Simulation summary

1. HfZr2TaS8, sheet: DFT (PBE) workfunction 5.45 eV
2. tantalum nitride, thin film exposing the (10-10) face, slab thickness of about 8 Å: DFT (PBEsol) workfunction 4.00 eV
3. ReGe2(1 0 0) slab [C2/m, no. 12], thickness t = 12.0 Å: DFT (LDA) workfunction 4.91 eV
4. Li3YBi2(10-10) slab [P-3m1, no. 164], thickness t = 4.0 Å: DFT (PBEsol) workfunction 3.39 eV
5. dhcp Pd [P63/mmc], (0001) surface, 6.8 Å film: optB88-vdW workfunction 5.51 eV; vs observed: Pd (Fm-3m): work function 5.12 eV (given as minus the chemical potential of the bulk metal)
6. La2TeI2 [R-3m, no. 166], 2D form, 2-layer: r2SCAN+D3(BJ) workfunction 3.76 eV
7. FeB-type titanium monosilicide(1 0 0) slab, thickness t = 16.3 Å: DFT (PBE) workfunction 2.94 eV
8. Nb3CN2(1 0 0) slab [C2/m, no. 12], thickness t = 9.4 Å: DFT (PBEsol) workfunction 3.92 eV
9. Ti2MoAl [Fm-3m], (110) surface, 4.4 Å film: DFT (PBEsol) workfunction 4.27 eV
10. Zn2Al3(0 0 1) slab [Immm, no. 71], thickness t = 14.1 Å: DFT (PBEsol) workfunction 4.14 eV
11. HfZr(10-10) slab [R-3m, no. 166], thickness t = 5.4 Å: DFT (PBEsol) workfunction 3.87 eV
12. TaSe2 [P63/mmc], sheet, 1 layer: DFT (LDA) workfunction 5.47 eV; vs observed: TaSe2 (P63/mmc): work function 5.5 eV (film, 4 layers, in-situ ultraviolet photoemission)
13. HfTiN2 [P4/mmm], (110) surface, 11.1 Å film: DFT (PBEsol) workfunction 2.57 eV
14. bcc indium(1 1 0) slab, thickness t = 15.7 Å: DFT (LDA) workfunction 4.00 eV; vs observed: In (I4/mmm): work function 4.12 eV
15. FeSbAs [Pmn21], (100) surface, 4.6 Å film: PBEsol+U (remark: doubtful) workfunction 4.69 eV
16. iridium ditelluride(0 1 0) slab [C2/m, no. 12], thickness t = 6.0 Å: DFT (r2SCAN) workfunction 5.00 eV; vs observed: IrTe2 (P-3m1): work function 5.3 eV (single crystal, (001) face, 298 K, photoemission secondary-electron edge)
17. LaCuAl3, thin film exposing the (100) face, thickness ≈ 8 Å, Co substituted for the outermost Cu: optB86b-vdW workfunction 4.02 eV
18. Fe2PtPd(1 1 0) slab [Pmmm, no. 47], thickness t = 4.3 Å: WC workfunction 4.87 eV
19. GeSc2Te4, substitutional Ga impurity at the Ge site (Ga(Ge)) in a sheet, substitution level 1/4: DFT (PBEsol) workfunction 5.51 eV
20. PbSiGe2(11-20) slab [R3m, no. 160], thickness t = 8.3 Å: DFT (PBEsol) workfunction 4.60 eV
21. Fe3CoPdNi(0 1 0) slab [Amm2, no. 38], thickness t = 5.3 Å: DFT (PBEsol) workfunction 4.55 eV
22. MnCoB4(1 1 0) slab [Pmm2, no. 25], thickness t = 4.7 Å: DFT (r2SCAN) workfunction 5.12 eV
23. antimony telluride, substitutional Br impurity at the Te site (Br(Te)) (6-fold site) in a sheet, 4.76% Br-doped: DFT (PBE) workfunction 4.03 eV
24. MgIn3 [I4/mmm], (100) surface, 6.9 Å film: PBE+D3(BJ) workfunction 3.97 eV
25. iron oxychloride [Pmmn, no. 59], 2D form, layer number N = 1: rev-vdW-DF2 (remark: not the ground state) workfunction 6.58 eV
26. Pd3In, thin film exposing the (100) face, t_film ≈ 8 Å, surface ∥ parent {110}_tet, Tl replacing the outermost In: PW91 workfunction 4.62 eV
27. epsilon-Cu3Sn [Pmmn], (100) surface, 6.4 Å film: r2SCAN+rVV10 workfunction 4.72 eV
28. HfZrAs4(1 0 0) slab [Pmn21, no. 31], thickness t = 3.7 Å: vdW-DF-C09 workfunction 4.42 eV
29. Cu, (0001) film, about 13 Å thick: DFT (LDA) workfunction 5.09 eV
30. WMo(0 1 0) slab [Cmmm, no. 65], thickness t = 9.0 Å: DFT (LDA) workfunction 5.04 eV
31. Sc2S2Se [I-4m2], (100) surface, 9.4 Å film: DFT (LDA) workfunction 5.46 eV
32. Cu2GaBi [P-6m2], (11-20) surface, 8.1 Å film: PW91 workfunction 4.48 eV